Crystal  Symmetry  Case  Functional  Remark  Result  expt.
MoSn4S10  C2/m, #12  -  HISS  -  largest on-site spin moment 1.555 μ_B  -
LaMn3Ge2  P6_3/mmc, #194  (10-10) face, 10.5 Å thick film  DFT (PBEsol)  doubtful  average nearest-neighbor distance 2.517 Å; film thickness t from the outermost nuclear positions 9.705 Å; smallest interatomic separation 2.349 Å  -
Sc2PtPd  Fm-3m, #225  (110) face, 6.9 Å thick film  HSE06 hybrid DFT  doubtful: it includes the strain energy of another functional's geometry  γ_surf 1.29 J/m^2  -
CaSn2O3  Pnma, #62  2D sheet, number of layers: 2  TPSS  -  valence band maximum below the vacuum level 4.83 eV  -
Ni3Ag3Sn2  Pmm2, #25  -  HISS  -  density of states within about 0.4 eV of the Fermi energy 0.354 states/eV per atom  -
MgLaPt2Al2  P-3m1, #164  Cd-on-Mg substitution, 1 of 6 replaced  PET-OMat-S (machine-learned potential)  -  energy of substitution 0.66 eV  -
IrCo3Ni  Cm, #8  -  r²SCAN+rVV10  -  cell volume per atom 11.6 Å^3/atom  -
VMoSi4  Cmme, #67  -  rSCAN  doubtful: it includes the strain energy of another functional's geometry  ΔHf -0.42 eV per atom  -
TiTa2Sb  P4_2/mmc, #131  Hf-on-Ti substitution, 1 of 8 replaced  HSE06 hybrid DFT  doubtful: it includes the strain energy of another functional's geometry  energy of substitution 0.20 eV  -
Pd9PtAl4  P1  close pair  r2SCAN meta-GGA  doubtful: the reference from which the result counts may be unsound  pair binding energy (negative = bound) 0.170 eV  -
Zr7Te  Fm-3m, #225  Cl-on-Te substitution, 1 of 4 replaced  r2SCAN meta-GGA  -  lattice constant a 9.010 Å; mean distance between the dopant and its 12 nearest neighbours 3.363 Å; relative change in mean atomic volume 1.154 %  -
HfVAu4  P4/mmm, #123  (110) face, 4.9 Å thick film  PET-OMat-S (machine-learned potential)  -  γ_surf 1.06 J/m^2  -
CaLaZn  I4mm, #107  (110) face, 10.2 Å thick film  SG4  -  WF 2.85 eV  -
ZrF4  Ccce  -  PET-OMat-S+D3(BJ) (machine-learned potential)  -  cell volume per atom 12.6 Å^3/atom  ZrF4 (P42/m): volume = 12.04 Å³/atom (293 K, diffraction)
BaCaCdAsBi  Cmc2_1, #36  (100) face, 6.8 Å thick film  r2SCAN meta-GGA  -  γ_surf 0.70 J/m^2  -
TaPd6Cu5  -  (010)-oriented slab, t_film ≈ 12 Å, surface ∥ parent {110}_tet, Ag replacing the outermost Cu  DFT (PBEsol)  -  density of states within about 0.2 eV of the Fermi energy 0.318 states/eV per atom  -